In2CuCrS4 (space group Amm2) was studied in MACE-MPA-0 (machine-learned potential), where its lowest optical phonon at the zone centre (negative if imaginary) equals 41.32 cm⁻¹.

AgLi$_{8}$ (space group I4/mmm) was studied in HSE12s, where its density of states within about 0.2 eV of the Fermi level equals 0.402 states/eV per atom.

Ca2RuO4 (space group Cmce) (at 16 GPa) was studied in r2SCAN, where its density of states within about 0.4 eV of the Fermi level equals 0.207 states/eV per atom, its spin polarisation near the Fermi level equals -49.63 % and its largest spin moment on one atom equals 1.422 μB. Experiment gives Ca2RuO4 (Pbca) an ordered moment of 1.3 μB (for Ru, by neutron diffraction, on a powder).

MgGeBi2 (space group P4/mmm) was studied in PET-OMat-S (machine-learned potential), where its bulk modulus equals 47 GPa.

GaO$_{4}$P (space group P6$_{2}$22) was studied in PBEsol, where its volume equals 15 Å³ per atom. In experiments on GaO4P (P3121), the volume is 12.60 Å³/atom (173 K, diffraction).

Within r2SCAN, ordered Sn$_{0.6}$Si$_{0.4}$ (space group R$\bar{3}$m) (biaxially strained by -1% in the (0001) plane) is found to have a density of states within about 0.2 eV of the Fermi level of 0.042 states/eV per atom, an energy relative to the unstrained cell of 2.461 meV/atom and a mean in-plane stress, positive in tension of -1.349 GPa.

Al$_{4}$Ni$_{2}$Rh (space group R$\bar{3}$m) (same cell size and shape as Ir$_{2}$RhAl$_{4}$) was studied in N12, where its density of states within about 0.2 eV of the Fermi level equals 0.300 states/eV per atom.

Within SevenNet-0 (machine-learned potential), InMnRh$_{2}$ (space group P4/mmm) (remark: without LO-TO splitting) is found to have a highest zone-center phonon frequency of 209 cm⁻¹.

STi (space group P$\bar{6}$m2) was studied in LAK, where its volume equals 15 Å³ per atom. Experimentally, STi (R-3m) has a volume of 14.86 Å³/atom (diffraction).

Within r2SCAN, CuIn$_{2}$YZn (space group I4mm) is found to have a density of 7.227 g/cm³, a mean distance to the nearest neighbour of 2.624 Å, a lattice constant a of 4.268 Å, a lattice constant c of 11.29 Å and a mean distance from the In site to its 8 nearest neighbours of 2.864 Å.

Within HSE06, CuGaSe$_{3}$Zn (space group Cc) is found to have a calculated band gap of 1.4 eV.

Within PBEsol, Ag$_{2}$GeMgS$_{2}$Se$_{2}$ (space group Fmm2) is found to have a bulk modulus of 59 GPa.

KTe$_{6}$U$_{2}$ (space group Immm) was studied in LDA, where its net magnetic moment equals 0.4 μB per atom.

AgScSe$_{2}$ (space group P$\bar{3}$m1) (biaxially strained by +0.75% in the (10$\bar{1}$0) plane) was studied in AM05, where its hole mass (harmonic mean over directions) equals 0.258 m_e, its energy relative to the unstrained cell equals 0.807 meV/atom and its mean in-plane stress, positive in tension equals 0.815 GPa.

BiCs$_{6}$SbSe$_{6}$ (space group R3m) was studied in HSE06, where its calculated band gap equals 2.5 eV.

Within HSE06+D3, Br$_{3}$I (space group P$\bar{1}$) is found to have a volume of 39 Å³ per atom.

NbTa$_{8}$V$_{5}$ (space group Pm) was studied in r2SCAN, where its density of states within about 0.4 eV of the Fermi level equals 1.427 states/eV per atom.

ScInC3N6 (space group Cm) was studied in r2SCAN, where its density equals 3.655 g/cm³, its mean distance to the nearest neighbour equals 1.392 Å, its lattice constant a equals 13.99 Å, its lattice constant b equals 3.510 Å, its lattice constant c equals 5.183 Å and its β of the conventional cell equals 92.65 °.

Within HISS, BFe$_{6}$GaIn (space group P$\bar{6}$) (ferromagnetic) is found to have a net magnetic moment of 1.8 μB per atom.

HfW2O8 (space group P-3m1) (+1% biaxial strain in the (0001) plane) was studied in HSE06+BSE, where its binding energy of the lowest direct exciton equals 1.328 eV, its energy of the lowest bright exciton equals 3.962 eV and its refractive index at 589 nm with excitons equals 2.044.

C$_{5}$H$_{5}$BO$_{4}$ (space group P2$_{1}$/c) (biaxially strained by +2.4% in the (001) plane) was studied in r2SCAN+D3(BJ)-ATM, where its volume equals 10 Å³ per atom. In experiments on unstrained C5H5BO4 (P21/c), the volume is 9.85 Å³/atom (100 K, diffraction).

Within PBEsol, Ca$_{3}$In$_{2}$O$_{6}$ (space group I4/mmm) is found to have a refractive index at 193 nm of 2.204, an extinction coefficient at 193 nm of 1.340 and a long-wavelength refractive index (mean over directions) of 2.081.

Within revTPSS, a two-dimensional (2D) nanosheet of Bi$_{2}$Ge$_{2}$Te$_{5}$ is found to have an ionization potential of 5.1 eV.

CrN$_{4}$V$_{2}$W (space group P$\bar{6}$m2) (-3% [0001] uniaxial strain) was studied in SOGGA, where its volume equals 9 Å³ per atom.